DFT results

Task: estimate the GGA-PBEsol result for AlBAs2 [R3m, No. 160] (P = 20 GPa).
Answer: lattice constant a 3.417 Å, lattice constant c 18.18 Å, density 5.084 g/cm³, mean distance to the nearest neighbour 2.079 Å, shortest distance from B to its first shell of neighbours 1.989 Å and longest distance from B to its first shell of neighbours 2.063 Å

When B6As (R-3m) is measured, the band gap is 3.37 eV (294 K, photoluminescence).
Task: estimate the HSE06 hybrid DFT result for B6As [R-3m].
Answer: computed band gap 3.44 eV